| formula | symmetry | theory | remark | calculated VBM–CBM gap [eV] | experimental value |
|---|---|---|---|---|---|
| Tm4Se3S3 | I213 | HSE06 | 4f levels left out | 2.87 | - |
| Ca2AlVO6 | P21 | HSE06 | - | 3.09 | - |
| BaHfN2 | P4/nmm | HSE06 | - | 2.28 | band gap 2.17 eV (polycrystal, optical absorption edge) |
| Cs₆CdBr₆Cl₂ | Fm3̄m, no. 225 | HSE06 | - | 4.56 | - |